Calculated properties

AsSbSc12Se10 (space group C2/m) by PET-OMat-S (machine-learned potential) => atomic volume 21.0 Å^3/atom
Ge2NiRuSr (space group F222) by r²SCAN => atomic volume 18.6 Å^3/atom
BrCl2LiMg (space group P21/m) by GGA-PBEsol => atomic volume 22.0 Å^3/atom
magnesium metasilicate (space group Cm) by r²SCAN => atomic volume 10.1 Å^3/atom [experiment: MgSiO3 (Pbca): volume = 10.41 Å³/atom (diffraction)]
AgCa2Mg3 (space group P63/mmc) by r²SCAN => atomic volume 26.0 Å^3/atom
SrBe2P2 (space group I4/mmm) by PET-MAD-S 1.6+D3(BJ) (machine-learned potential) => atomic volume 16.6 Å^3/atom
CaCs2Se4Zn2 (space group C2/m) by r²SCAN => atomic volume 29.9 Å^3/atom
Au5Cu4Pd (space group Cmmm) by HSE => atomic volume 15.1 Å^3/atom
Mg2N2Zn (space group C2/m) by r²SCAN+D3(BJ)-ATM => atomic volume 13.1 Å^3/atom
Ba2NiP8Pd3 (space group P-4m2) by HSE => atomic volume 19.2 Å^3/atom
BaRb2Se4Sn2 (space group C2/m) by r²SCAN => atomic volume 34.8 Å^3/atom
ordered Ga0.6Al0.4As0.5P0.3Sb0.2 (space group C2) by GFN1-xTB (tight binding) => atomic volume 23.5 Å^3/atom
Co2GaIr (space group F-43m) by MACE-MPA-0 (machine-learned potential) => atomic volume 12.8 Å^3/atom
Li2PbGeCl6 (space group R3) by HSE => atomic volume 25.7 Å^3/atom
NiV (space group P4/mmm) by PET-OMat-S (machine-learned potential) => atomic volume 11.9 Å^3/atom
ordered Al0.4Ga0.6P (space group Imm2) by MACE-MPA-0+D3(BJ) (machine-learned potential) => atomic volume 20.2 Å^3/atom
Al2Se5 (space group C2/m) by PET-OMAD-S+D3(BJ) (machine-learned potential) => atomic volume 22.5 Å^3/atom
Bi2InSe4 (space group R-3m) by rVV10 => atomic volume 29.1 Å^3/atom
AsBa2CdP (space group Ima2) by r²SCAN => atomic volume 31.9 Å^3/atom
Al2Ge2Yb (space group P-3m1) by PET-OMat-S (machine-learned potential) (remark: doubtful: it relaxed to a cell whose proportions differ from the given one's by over 8%) => atomic volume 20.6 Å^3/atom [experiment: volume = 21.38 Å³/atom (293 K, diffraction)]
Bi2La4Sb2ScZr3 (space group C2) by r²SCAN => atomic volume 29.1 Å^3/atom
AsHfSc (space group P4/nmm) by PET-OMAD-S (machine-learned potential) => atomic volume 19.4 Å^3/atom
Ni3Pt2U (space group Imm2) by r²SCAN => atomic volume 14.7 Å^3/atom
Y6SbTe3S2 (space group C2/m) by r²SCAN+rVV10 => atomic volume 26.3 Å^3/atom